Formula	Space group	Case	Method	Result	expt.
Ti₂SiWC₄	P3m1	-	hybrid DFT (HSE06)	wavenumber of the lowest-lying optical phonon at the Brillouin zone centre (negative if imaginary) 73.40 cm^-1	-
CaCoSb₂	P4/nmm	at 6 GPa	DFT-LDA	V/N 20.1 Å3/atom	-
SrCaNI	P63mc	-	BEEF-vdW	hole conductivity effective mass (directional harmonic mean) 5.337 mₑ; Hill-averaged shear modulus GH 25.97 GPa; Young's modulus (Voigt–Reuss–Hill average) 65.07 GPa; E − E(R-3m) -1.20 meV per atom; Poisson's ratio (Hill) 0.253	-
cobalt(III) chloride	R-3	-	HSEsol	calculated bandgap energy 3.29 eV	-
SrLu2HfO6	R-3	+2% biaxial strain in the (0001) plane	DFT (PBEsol)	E_strain 10.59 meV per atom; mean in-plane stress σ∥ (positive = tensile) 5.903 GPa	-
GaSCl	R3m	on the lattice of AlSCl	HSE06+D3	calculated bandgap energy 4.01 eV	-
Sc₄AgNi₂Cd	R-3m	-	PET-OMat-S (machine-learned potential)	wavenumber of the lowest-lying optical phonon at the Brillouin zone centre (negative if imaginary) 40.30 cm^-1	-
bismuth oxyfluoride	R-3m	on the lattice of HoOF	hybrid DFT (HSE06)	calculated minimum direct band gap 4.458 eV; Hill-averaged shear modulus GH 44.08 GPa; Young's modulus (Voigt–Reuss–Hill average) 124.0 GPa; C11 282.5 GPa; C12 188.9 GPa; C13 186.8 GPa	unstrained BiOF (P4/nmm): band gap 3.93 eV (powder, diffuse reflectance)
CdZn6Te7	R3m	-	hybrid DFT (HSE06)	calculated minimum direct band gap 1.910 eV	-
Na₃Ag₃Sb₂	R-3m	-	DFT (PBEsol)	E_form -0.24 eV per atom	-
SbGaO₃	Pnma	on the lattice of SbInO3	DFT (PBEsol)	50th-percentile optical transition energy 5.575 eV	-
B2 strontium sulfide	-	at 3 GPa	hybrid DFT (HSE06)	calculated minimum direct band gap 2.842 eV; hole conductivity effective mass (directional harmonic mean) 0.408 mₑ	SrS (NaCl structure, Fm-3m) at ambient pressure: smallest direct gap 4.83 eV (2 K, at X)